Crystal	Symmetry	System	experiment	Functional	Remark	Result
GeSiS4	P-4m2	-	-	PBE+D3(BJ)	-	electron effective mass 0.42 m_e
GeHfO4	P-421m	-	GeHfO4 (I41/a): volume = 10.34 Å³/atom (diffraction)	MACE-MPA-0 (machine-learned potential)	-	volume 11 Å³/atom
HfTi5O6	P-6	-	-	PBEsol	-	density of states within about 0.4 eV of the Fermi level 0.175 states/eV per atom
GeHf3O8	C2	+3.38% shear strain between [001] and [010]	-	HSE06	-	theoretical band gap 6.0 eV
ErMn4Cu3O12	Im-3	-	-	PBE+U	-	volume 10 Å³/atom
Sc2GaN3	P-3m1	+1% biaxial strain in the (0001) plane	-	PBE	-	volume 11 Å³/atom
TiSeTe	-	2D slab, keeping the MoSeTe lattice	-	PBE	-	density of states within about 0.2 eV of the Fermi level 0.790 states/eV per atom
Pt5AgCu3Al3	P2/m	-3% biaxial strain parallel to (100)	-	PBEsol	-	density of states within about 0.4 eV of the Fermi level 0.221 states/eV per atom; mean in-plane stress, positive in tension -10.58 GPa
SnSi6C7	R3m	at 4 GPa	-	PBE	-	change in volume -1.958 %
Rb4Ni2O5	P21/c	-	-	r2SCAN	-	largest spin moment on one atom 1.730 μB
ZrV2N3	P-3m1	-	-	PBE	-	density of states within about 0.2 eV of the Fermi level 0.744 states/eV per atom
TiPtNi2Si4	Pm	at 15 GPa	-	LDA	doubtful: the average over energy may be far from the value at the Fermi level itself, and can even change the other way	density of states within about 0.2 eV of the Fermi level 0.510 states/eV per atom
Zr3TiO8	Pmm2	-	-	SevenNet-0 (machine-learned potential)	-	volume 11 Å³/atom
Pt3NiGe2Si2	Pm	+3% biaxial strain parallel to (100)	-	PBEsol	-	lattice constant a 5.316 Å; lattice constant b 3.703 Å; lattice constant c 6.218 Å; density 11.47 g/cm³; mean distance to the nearest neighbour 2.416 Å; shortest distance from Si to its first shell of neighbours 2.358 Å
Mg7SeTe6	R-3m	+2.4% biaxial strain parallel to (0001)	-	r2SCAN	-	theoretical band gap 0.9 eV
HfNF	F-43m	-	-	vdW-DF-C09	doubtful	hole mass (harmonic mean over directions) 1.305 m_e
wurtzite indium monoarsenide	P63mc	+2% [1-100] uniaxial strain	-	PBEsol+D3(BJ)	-	energy relative to the unstrained cell 2.367 meV/atom; uniaxial stress, positive in tension 1.445 GPa
GeSi5N8	Pm	-2% [100] uniaxial strain	-	PBE	-	longest distance from N to its first shell of neighbours 1.839 Å; mean transverse strain 0.546 %
ScGaN2	R-3m	-	-	SevenNet-0 (machine-learned potential)	-	bulk modulus 206 GPa
Pt3Ge2	Cmcm	+2.4% [010] uniaxial strain	unstrained Pt3Ge2 (Pnma): volume = 15.83 Å³/atom (diffraction)	PBEsol	-	volume 16 Å³/atom
SnC7	P-43m	-	-	LDA	-	formation energy 1.3 eV/atom
Cd4SSe2Te	Pmm2	-	-	PW91	-	theoretical band gap 0.5 eV
Si3GeO8	C2	-	-	LDA	doubtful: it includes the strain energy of another functional's geometry	formation energy -2.7 eV/atom
nitratine (NaNO3)	R-3c	+1% uniaxial strain along [11-20]	unstrained NaNO3 (R-3c): volume = 12.48 Å³/atom (293 K, diffraction)	r2SCAN	-	volume 12 Å³/atom